Computed values

GGA-PBEsol run on pyrite-type SiO2 finished: D_calc = 4.514 g/cm³, nearest-neighbor distance averaged over all atoms = 1.821 angstrom, length of lattice vector a = 4.455 angstrom, mean distance between the oxygen site and the 3 closest atoms = 1.821 angstrom; vs experiment: SiO2 (amorphous, quartz glass): density = 2210 kg/m³ (293 K)
PBE+D3(BJ) run on SiS2 (space group No. 194) finished: D_calc = 2.927 g/cm³, nearest-neighbor distance averaged over all atoms = 2.355 angstrom, length of lattice vector a = 3.207 angstrom, c = 11.74 angstrom, minimum pair distance r_min around Si sites = 2.355 angstrom; vs experiment: SiS2 (orthorhombic, Ibam): density = 2.04 g/cm³
GGA-PBE run on CrTiCN (space group No. 123) (remark: not the ground state) finished: D_calc = 5.535 g/cm³, nearest-neighbor distance averaged over all atoms = 2.080 angstrom, length of lattice vector a = 3.013 angstrom, c = 4.159 angstrom, mean distance between the chromium site and the 6 closest atoms = 2.114 angstrom
r²SCAN run on WNiPb2O6 (space group No. 87) finished: D_calc = 9.967 g/cm³, nearest-neighbor distance averaged over all atoms = 2.084 angstrom, length of lattice vector a = 5.592 angstrom, c = 8.024 angstrom, mean distance between the lead site and the 12 closest atoms = 2.815 angstrom
GGA-PBE run on FeNi (space group P3m1) finished: D_calc = 8.389 g/cm³, nearest-neighbor distance averaged over all atoms = 2.502 angstrom, length of lattice vector a = 2.512 angstrom, c = 12.45 angstrom, mean distance between the iron site and the 12 closest atoms = 2.529 angstrom; vs experiment: FeNi (tetrataenite, P4/mmm): density = 8.275 g/cm³ (calculated from cell)
GGA-PBE run on Hf3SiO8 (space group Pmm2) finished: D_calc = 8.685 g/cm³, nearest-neighbor distance averaged over all atoms = 1.903 angstrom, length of lattice vector a = 3.421 angstrom, length of lattice vector b = 7.145 angstrom, c = 5.409 angstrom, mean distance between the silicon site and the 4 closest atoms = 1.776 angstrom
GGA-PBE run on cubic perovskite NbSrO3 (space group No. 221) finished: D_calc = 5.663 g/cm³, nearest-neighbor distance averaged over all atoms = 2.199 angstrom, length of lattice vector a = 4.062 angstrom, mean distance between the niobium site and the 6 closest atoms = 2.031 angstrom; vs experiment: a = 4.02 Å (cubic perovskite)
r²SCAN run on PbNa2PBr (space group No. 65) finished: D_calc = 4.206 g/cm³, nearest-neighbor distance averaged over all atoms = 2.818 angstrom, length of lattice vector a = 6.208 angstrom, length of lattice vector b = 8.692 angstrom, c = 5.328 angstrom, mean distance between the sodium site and the 8 closest atoms = 3.201 angstrom
GGA-PBEsol run on InCd2 (space group No. 139) finished: D_calc = 8.180 g/cm³, nearest-neighbor distance averaged over all atoms = 2.873 angstrom, length of lattice vector a = 3.995 angstrom, c = 8.639 angstrom, mean distance between the cadmium site and the 14 closest atoms = 3.365 angstrom
r²SCAN run on GaZn2AgS4 (space group No. 31) finished: D_calc = 4.418 g/cm³, nearest-neighbor distance averaged over all atoms = 2.322 angstrom, length of lattice vector a = 7.797 angstrom, length of lattice vector b = 6.618 angstrom, c = 6.361 angstrom, mean distance between the zinc site and the 4 closest atoms = 2.342 angstrom
GGA-PBE run on TiWTa2O8 (space group No. 6) finished: D_calc = 8.628 g/cm³, nearest-neighbor distance averaged over all atoms = 2.005 angstrom, length of lattice vector a = 4.880 angstrom, length of lattice vector b = 2.909 angstrom, c = 9.785 angstrom, β angle of the conventional unit cell = 90.91 degrees
GGA-PBEsol run on InAl4N5 (space group R3m) finished: D_calc = 4.258 g/cm³, nearest-neighbor distance averaged over all atoms = 1.907 angstrom, length of lattice vector a = 3.173 angstrom, c = 39.28 angstrom, mean distance between the nitrogen site and the 4 closest atoms = 1.953 angstrom
GGA-PBEsol run on GaAl3P4 (space group Cm) finished: D_calc = 2.796 g/cm³, nearest-neighbor distance averaged over all atoms = 2.364 angstrom, length of lattice vector a = 12.81 angstrom, length of lattice vector b = 3.864 angstrom, c = 6.690 angstrom, β angle of the conventional unit cell = 100.0 degrees
GGA-PBEsol run on spinel In2ZnS4 finished: D_calc = 4.753 g/cm³, nearest-neighbor distance averaged over all atoms = 2.430 angstrom, length of lattice vector a = 10.58 angstrom, mean distance between the indium site and the 6 closest atoms = 2.603 angstrom; vs experiment: density = 4.74 g/cm³ (spinel, prepared at 40 kbar and 670 K, quenched), a = 10.622 Å
GGA-PBEsol run on zincblende ZnSe finished: D_calc = 5.373 g/cm³, nearest-neighbor distance averaged over all atoms = 2.438 angstrom, length of lattice vector a = 5.630 angstrom, mean distance between the selenium site and the 4 closest atoms = 2.438 angstrom; vs experiment: density = 5.266 g/cm³ (cubic, 300 K), a = 5.669 Å (300 K)
GGA-PBE run on In3N2As (space group No. 119) finished: D_calc = 6.228 g/cm³, nearest-neighbor distance averaged over all atoms = 2.295 angstrom, length of lattice vector a = 3.831 angstrom, c = 16.25 angstrom, mean distance between the nitrogen site and the 4 closest atoms = 2.237 angstrom